Simulation summary

| Crystal | Symmetry | Case | Method | Remark | Result | observed |
|---|---|---|---|---|---|---|
| ordered Ga0.5Al0.5N | Pm, monoclinic | biaxial ε∥ = +1.2%, (010) plane | PBEsol | - | maximum first-shell Ga–neighbour separation r_max 1.975 Å; out-of-plane strain ε⊥ for the (010) orientation -0.714 % | - |
| Au2InSn2Sb | P-4m2, tetragonal | - | PBEsol | - | cell length a 4.703 Å; c lattice constant 6.688 Å; ρ 9.743 g/cm3; avg. NN distance rNN 2.877 Å | - |
| CaPt2Cd | Fm-3m, cubic | - | PBEsol | - | average volume per atom 18.3 Å³/atom | - |
| Mn3IrN | P-4m2, tetragonal | under uniaxial strain of -2.4% in the [100] direction, other dimensions fixed | PBE | - | magnetic moment 0.00 μB/atom | - |
| Ir3PdGeSi3 | Pm | - | r2SCAN | - | density of states N(E) averaged over approximately EF ± 0.2 eV 0.207 states/eV per atom | - |
| MnHgSSe | R3m, rhombohedral | - | LDA | not the ground state | theoretical bandgap energy 0.00 eV | - |
| BaPbHfZrO6 | I-4, tetragonal | - | MACE-MPA-0 (machine-learned potential) | without LO-TO splitting | maximum zone-center phonon frequency (no LO-TO splitting) 750 cm-1 | - |
| InScPI | P4mm, tetragonal | under 1.5 GPa pressure | rev-vdW-DF2 | - | density of states N(E) averaged over approximately EF ± 0.2 eV 0.122 states/eV per atom | - |
| SrAuBi | P63/mmc, hexagonal | biaxial ε∥ = -1%, (10-10) plane | HSE06 | - | theoretical bandgap energy 0.00 eV | - |
| CuFeC2O6 | R-3, rhombohedral | - | PBEsol+U | - | maximum site-projected spin moment 4.125 Bohr magnetons | - |
| CaPbSn2O6 | Pmm2 | - | mBJ | - | orientationally averaged effective hole mass (harmonic average) 2.286 m_e | - |
| hexagonal diamond Si | P63/mmc, hexagonal | biaxial ε∥ = +4.5%, (0001) plane | optB86b-vdW | without LO-TO splitting | maximum zone-center phonon frequency (no LO-TO splitting) 482 cm-1 | unstrained Si (4-layer polytype, P63/mmc): highest zone-centre phonon = 516 cm⁻¹ (powder, Raman at room temperature) |